First-principles data

Compound & Symmetry & Method & V/N [Å^3/atom] & observed \\
\hline
Ba8IrAu2Zn & P2/m & DFT-r2SCAN & 48 & - \\
MgIrGa4 & Pmma & DFT-r2SCAN & 17 & - \\
SrLaMg6 & Amm2 & DFT-r2SCAN & 29 & - \\
Ca2FeO4 & I4_1/acd & r²SCAN+U & 12 & - \\
LiScGeSe3 & P21/m & r²SCAN+rVV10 & 22 & - \\
LaCu4Al2 & I4/mmm & DFT-r2SCAN & 16 & - \\
SrAu3Ga2 & C2/m & DFT-r2SCAN & 21 & - \\
ScZrFe & C2/m & DFT-r2SCAN & 20 & - \\
VCoAs & Pnma & DFT-r2SCAN & 13 & - \\
Na3TcBr7 & Cm & r²SCAN+rVV10 & 28 & - \\
La3Ir3Ga & Cmcm & DFT-r2SCAN & 23 & - \\
La2N & R-3m & r²SCAN+rVV10 & 26 & - \\
Sc4Rh3Ag & P4/mmm & DFT-r2SCAN & 17 & - \\
CrPt12Al3 & P4/mmm & DFT-r2SCAN & 15 & - \\
Cu2(OH)3Cl & C2/m & DFT-r2SCAN & 10 & Cu2(OH)3Cl (P21/c): volume = 10.57 Å³/atom (diffraction) \\
Hf2V2O8(SO4) & Cc & DFT-r2SCAN & 17 & - \\
Ba2Cu3AlGe4 & P-4m2 & DFT-r2SCAN & 20 & - \\
Ta5Ni4As4 & I4/m & DFT-r2SCAN & 14 & - \\
NaLiTl2Te2 & Ibam & r²SCAN+rVV10 & 30 & - \\
CsHgScCl6 & P312 & r²SCAN+rVV10 & 33 & - \\
Mn5C2 & C2/c & DFT-r2SCAN & 10 & volume = 9.66 Å³/atom (298 K, diffraction) \\
TlSr4Fe2O9 & Fmm2 & r²SCAN+U & 14 & - \\
Ba2MgIn2Bi4 & C2/m & r²SCAN+rVV10 & 33 & - \\
Na2PdIBr6 & P1 & r²SCAN+rVV10 & 31 & - \\